Simulation summary

- C2SiTa in P3m1: PET-MAD-S 1.6 (machine-learned potential) c44 71.76 GPa, ν (Hill average) 0.303, polycrystalline longitudinal sound velocity 6.543 km/s, polycrystalline shear wave velocity 3.476 km/s, Debye temperature from elastic constants 500.9 K
- gamma-AlLiO2: DFT (LDA) CBM effective mass 0.48 m_0
- AsGa3P2 in I-4m2: DFT (LDA) E_f -0.4 eV atom⁻¹
- SiGe in P-3m1, +1.6% biaxial strain in the (11-20) plane: Tersoff (force field) (remark: without LO-TO splitting) highest-frequency Γ mode without LO–TO splitting 496 1/cm [measured: Si0.5Ge0.5 (diamond-type random alloy, Fd-3m): highest zone-centre phonon 490 cm⁻¹ (film, 300 K, Raman scattering)]
- Zn2SeTe in P-4m2: PET-OMat-S (machine-learned potential) Voigt–Reuss–Hill shear modulus 23.25 GPa, VRH-averaged elastic modulus E 59.96 GPa, total-energy difference E − E_R3m -5.49 meV atom⁻¹, ν (Hill average) 0.290, polycrystalline longitudinal sound velocity 3.858 km/s, polycrystalline shear wave velocity 2.099 km/s
- MnRu2Al intermetallic in I4/mmm: DFT-PBEsol lattice parameter along the a axis 4.175 Å, lattice parameter c 5.894 Å, theoretical density 9.181 g cm⁻³, average nearest-neighbor distance 2.555 Å, minimum first-shell coordination distance d_min of Al 2.555 Å, first-shell Al bond distance (max.) 2.555 Å
- zirconium titanium oxide (ZrTiO4) in P-4m2: DFT-PBEsol (remark: doubtful) hole eff. mass (directional harmonic avg.) 1.522 m_0
- InAl3P2As2 in Pm, +1.6% biaxial strain in the (001) plane: DFT (LDA) CBM effective mass 0.12 m_0
- zirconium telluride (ZrTe2), free-standing 2D crystal, +1% uniaxial strain along a shortest lattice vector: DFT-PBEsol density of states N(E) averaged over approximately E_F ± 0.2 eV 0.333 states/eV per atom, ΔE vs. the undeformed cell 0.592 meV atom⁻¹, σ_2D (uniaxial, tensile positive) 0.464 N/m
- rutile O2V in P42/mnm: PBE+D2 magnetization M 0.3 μ_B/atom
- Al3P2Sb in P3m1: DFT-HSE06 calculated smallest direct gap 1.485 eV
- ThGa2 intermetallic in I41/amd, +0.8% biaxial strain in the (001) plane: DFT-r2SCAN lattice parameter along the a axis 4.302 Å, lattice parameter c 14.55 Å, theoretical density 9.164 g cm⁻³, average nearest-neighbor distance 2.702 Å, minimum first-shell coordination distance d_min of Th 3.238 Å, first-shell Th bond distance (max.) 3.276 Å [measured: unstrained ThGa2 (I41/amd): a = 4.237, c = 14.67 Å (diffraction)]
- vanadium platinum telluride (VPtTe4) in P2/m, -3% biaxial strain in the (001) plane, other dimensions held: PBE+D3(BJ) magnetization M 0.3 μ_B/atom
- iron nickel boride (Fe3NiB4) in Cm, +1% uniaxial strain along [100]: DFT-PBE density of states N(E) averaged over approximately E_F ± 0.2 eV 0.631 states/eV per atom, spin polarisation of the electronic states near the Fermi level -21.13 %, largest on-site spin moment 1.115 μ_B, ΔE vs. the undeformed cell 0.656 meV atom⁻¹, uniaxial tensile stress (negative in compression) 2.577 GPa
- barium zirconium titanium oxide (Ba3ZrTi2O9) in P4mm: DFT-PBEsol average volume per atom 13 Å3/atom
- aluminum gallium oxide (Al3GaO6) in R3, at 8 GPa: SCAN average volume per atom 8 Å3/atom
- hafnium tin sulfide (HfSnS4) in Pc: DFT-PBEsol CBM effective mass 0.49 m_0
- Pd in Fm-3m: LAK average volume per atom 16 Å3/atom [measured: volume 14.71 Å³/atom (diffraction)]
- zinc blende CdTe: DFT-r2SCAN calculated smallest direct gap 1.180 eV [measured: band gap 1.5 eV (zinc blende)]
- GeHf2O6 in I4/mmm: SevenNet-0 (machine-learned potential) average volume per atom 10 Å3/atom
- gallium aluminum nitride (GaAl2N3) in P3m1, -3% biaxial strain in the (0001) plane: DFT-PBE CBM effective mass 0.30 m_0
- BaSrNb2O6 in Fm-3m, -1.5% biaxial strain in the (001) plane: MACE-MPA-0 (machine-learned potential) ΔE vs. the undeformed cell 7.109 meV atom⁻¹, average in-plane stress (tensile positive) -5.675 GPa
- MgHfBi2 in R-3m: DFT (LDA) density of states N(E) averaged over approximately E_F ± 0.2 eV 0.378 states/eV per atom, mean carrier speed at the Fermi energy 5.403 10⁵ m/s
- lithium niobium sulfide (LiNbS3) in R3c: DFT-PBEsol E_f -1.0 eV atom⁻¹
- niobium ruthenium oxide (NbRuO4) in Cmmm, -0.5% biaxial strain in the (010) plane: DFT-PBE density of states N(E) averaged over approximately E_F ± 0.2 eV 0.662 states/eV per atom
- lithium bismuth iodide (LiBiI4) in Imma, -1% biaxial strain in the (001) plane: DFT-r2SCAN calculated VBM–CBM gap 2.1 eV
- Sr2GaMnO5F in Pmmm, +3% shear strain between [100] and [001]: PET-OMat-S (machine-learned potential) (remark: not the ground state) ΔE vs. the undeformed cell 3.328 meV atom⁻¹, τ 2.946 GPa
- antiperovskite AlCLa3, +3.6% shear strain between [110] and [001]: DFT (LDA) calculated VBM–CBM gap 0.0 eV
- FePd2Pt intermetallic in Fmmm, spins alternating (100) planes: DFT-PBE density of states N(E) averaged over approximately E_F ± 0.4 eV 1.023 states/eV per atom, largest on-site spin moment 3.237 μ_B, E − E_FM (reference started ferromagnetic) 70.81 meV per Fe atom
- chromium iron bromide (CrFeBr6), free-standing 2D crystal, +1.6% biaxial strain in its plane: DFT-PBEsol (remark: not the ground state) magnetization M 1.0 μ_B/atom
- GaSSeTl in P4/mmm, on the lattice of TlInSSe: DFT-PBE density of states N(E) averaged over approximately E_F ± 0.2 eV 0.562 states/eV per atom, mean carrier speed at the Fermi energy 6.348 10⁵ m/s
- zirconium titanium niobium nitride (ZrTi2Nb2N5) in R3m, -3.6% uniaxial strain along [0001]: DFT-PBEsol average volume per atom 10 Å3/atom